Calculated properties

formula, space group, system, functional, remark, result, expt.
Ge2Si, "P-1, triclinic", "neutral point defect V_Si (next to 4 Ge), 24-atom simulation cell, Ge-rich chemical potentials", r2SCAN, -, formation energy 2.55 eV, -
Ga5AlN6, "P31m, trigonal", "point defect C_N (site 1 of 3), 16.7% C doping", PBE, -, lattice constant a 5.565 Å; lattice constant c 5.289 Å; mean distance from the doped site to its 4 nearest neighbours 1.980 Å; change in volume per atom 2.181 %, -
nickel (Ni), "Fm-3m, cubic", "(110) facet, 7.3 Å thick film", PBEsol, -, surface energy 2.72 J/m², Ni (Fm-3m): mean surface energy 2.28 J/m² (solid-vapor surface)
TaMoSe4, "P-6m2, hexagonal", "neutral point defect V_Ta, 24-atom simulation cell, with respect to the elemental phases", LDA, doubtful: it includes the strain energy of another functional's geometry, formation energy 3.94 eV, -
D024 HfPd3, -, -, PBE, -, formation energy -0.87 eV per atom, "formation enthalpy -354 kJ/mol, or -0.917 eV per atom"
ordered Ge1.5Si1.5N4, "Imm2, orthorhombic", "point defect In_Ge (4-fold site), 1 of 6 replaced", SCAN, doubtful: it includes the strain energy of another functional's geometry, substitution energy 2.75 eV, -
InAs, Pa-3, "(001) surface, 7.4 Å film", PBEsol, "doubtful: the cells may differ in a second way, such as a distortion that only some of them made, so their differences needn't come from the stated change", electron affinity 4.01 eV, "InAs (zincblende, F-43m): electron affinity 4.9 eV (298 K)"
rutile GeO2, P42/mnm, "neutral O vacancy, 24-atom cell, Ge-rich", r2SCAN, -, formation energy 2.38 eV, -
aluminium antimonide (AlSb), -, "neutral point defect Al_Sb in a sheet, 36-atom simulation cell, Al-rich chemical potentials", r2SCAN, doubtful: it includes the strain energy of another functional's geometry, formation energy 0.43 eV, -
ZnTe, F-43m, -, LDA, -, computed band gap 1.09 eV, "band gap 2.26 eV (cubic, 300 K)"
HfTaC2, "P4/mmm, tetragonal", -, PET-OMat-S (machine-learned potential), without LO-TO splitting, highest zone-center phonon 625 cm⁻¹, -
Sr2HfTiO6, I4/m, -, r2SCAN, doubtful, hole mass (harmonic mean over directions) 1.818 m_e, -
monoclinic GaAlO3, C2/m, "(100) surface, 11.8 Å film", HSE06@PBE, -, ionization energy 8.51 eV, -
PtCu5, "C2/m, monoclinic", "(100) facet, 20.9 Å thick film", PBEsol, -, work function 4.66 eV, -
famatinite Cu3SbS4, -, -, r2SCAN, -, density of states within about 0.4 eV of the Fermi level 0.235 states/eV per atom, -
delta′-niobium(III) nitride, -, "neutral point defect V_Nb, 36-atom supercell", r2SCAN, -, density of states within about 0.4 eV of the Fermi level 0.237 states/eV per atom, -
ordered W0.5Mo0.5Se2, -, 2D form, PBEsol, -, ionization energy 5.24 eV, -
ZB gallium monoarsenide, -, "point defect Te_As, 1 of 16 replaced", r2SCAN, doubtful: it includes the strain energy of another functional's geometry, substitution energy 1.29 eV, -
aluminium nitride (AlN), "Fm-3m, cubic", -, PBEsol, -, volume 8.3 Å³ per atom, AlN (P63mc): volume 10.43 Å³/atom (diffraction)
LuH3O3, "P63, hexagonal", "point defect Ca_Lu, 1 of 4 replaced", PBEsol, "doubtful: the moment doesn't fit the electron count, so bands are partly filled on this k-mesh", net spin moment of the cell 0.579 μB; largest spin moment on one atom 0.042 μB, -
Mg2Ti3O8, "C2/m, monoclinic", "(100) facet, 9.7 Å thick film", PBE+U, doubtful: it includes the strain energy of another functional's geometry, surface energy 0.87 J/m², -
ordered Hf0.5Zr0.5Si2, "Pmma, orthorhombic", "(100) facet, 3.7 Å thick film", PBE, -, work function 4.23 eV, -
ordered Sc0.5In0.5N, "R-3m, rhombohedral", "(11-20) facet, 6.6 Å thick film", HSEsol, -, computed smallest direct gap 1.254 eV, -
YScInN3, P3m1, "neutral Y vacancy, 24-atom cell", PBEsol, doubtful, net spin moment of the cell 0.190 μB; largest spin moment on one atom 0.046 μB, -